Calculated properties

formula & symmetry & system & theory & remark & cell volume per atom [Å3/atom] & experiment \\
\hline
ZrMoGeS6 & P3m1, No. 156 & - & DFT-LDA & - & 18 & - \\
Mg2ZnHgS4 & P-42m, No. 111 & - & GGA-PBEsol & - & 22 & - \\
hexagonal Ni3Sn & - & ε_biax = +0.8% in the (0001) plane & HSE & - & 13 & unstrained Ni3Sn (P63/mmc): volume 12.89 Å³/atom (diffraction) \\
LaInAlSn & Pmmm, No. 47 & - & PET-OMAD-S (machine-learned potential) & - & 24 & - \\
VZn5 & Cmmm, No. 65 & - & PET-OMat-S (machine-learned potential) & - & 14 & - \\
BaNi2P2 & I4/mmm, No. 139 & P = 1.5 GPa & HSE & doubtful: it relaxed to a cell whose proportions differ from the given one's by over 8% & 18 & - \\
Pb3HgSnTe5 & R3m, No. 160 & - & SG4 & - & 31 & - \\
Ni3In2Se2 & R-3m, No. 166 & ε_biax = -1.5% in the (11-20) plane & HSE & - & 17 & - \\
Mg4LaZn & P4/mmm, No. 123 & - & AM05 & - & 23 & - \\
ScInW2N6 & Pm & -3% biaxial strain in the (100) plane & GGA-PBEsol & - & 14 & - \\
PtRh2Cu & Cmmm, No. 65 & - & r²SCAN+SOC & - & 14 & - \\
ordered InP0.75Sb0.25 & R3m, No. 160 & - & PET-MAD-S 1.6 (machine-learned potential) & - & 28 & - \\
CsRbAu2Cl2F4 & Cm, No. 8 & - & GGA-PBEsol & - & 26 & - \\
BaPdSnSi2 & I4mm & - & HSE & - & 22 & - \\
Ba3Ca3Bi2SbH3 & R32 & - & HSE03 & - & 29 & - \\
In4AlAs3Sb2 & R3m & +1.5% biaxial strain in the (0001) plane & r²SCAN & - & 31 & - \\